crystal & symmetry & system & functional & remark & result & observed \\
\hline
TaNbInC & P-6m2 & neutral Ta_i, 32-atom cell, from the pure elements & r2SCAN+SOC & doubtful: it includes the strain energy of another functional's geometry & formation energy E_f 6.6 eV & - \\
Sm3SbO3 & C2/m & (001) surface, 10.5 Å film & PBEsol & - & γ_surf 0.8 J/m2 & - \\
TaMoS3Te & P2/m & sheet, 3 layers & rVV10 & doubtful & work function φ 5.0 eV & - \\
ScVO4 & C2/c & - & r2SCAN & - & computed max. energy gap near E_F 2.773 eV; computed occupied-unoccupied gap 2.773 eV & ScVO4 (I41/amd): optical gap = 3.49 eV (77 K, lowest band of the luminescence excitation spectrum) \\
BaFe2H6 & - & (10-11) film, about 9 Å thick (on the ordered crystal's own axes), with F for the outermost H & r2SCAN & - & DOS within ~0.2 eV of E_F 0.152 states/eV per atom; spin polarization near the Fermi level -32.41 %; largest on-site spin moment 3.167 μB & - \\
La5Zn3 & P4/mmm & - & HSEsol & - & DOS within ~0.4 eV of E_F 0.835 states/eV per atom & - \\
In3N2P & Cmc2_1 & Ga_In (site 3 of 3), 1 in 12 & HSE06 & - & substitution energy -0.4 eV & - \\
Pt3SeTe5 & P31m & neutral Te_Pt, 27-atom cell & WC & - & DOS within ~0.4 eV of E_F 0.413 states/eV per atom & - \\
D022 MoNi3 & I4/mmm & (100) facet, 7.1 Å film & PBEsol & - & γ_surf 2.9 J/m2 & - \\
Ta5Mo4Co & - & (110)-oriented film, about 9 Å thick, with Pt for the outermost Co & BEEF-vdW & - & DOS within ~0.2 eV of E_F 0.744 states/eV per atom & - \\
Fr4ZnP2 & R-3m & neutral V_Zn, 28-atom cell & HSE06 & doubtful & computed max. energy gap near E_F 0.786 eV; computed occupied-unoccupied gap 0.786 eV & - \\
Zr3Pt4Si4 & Immm & - & PBEsol & - & Θ_D (elastic) 392.0 K & - \\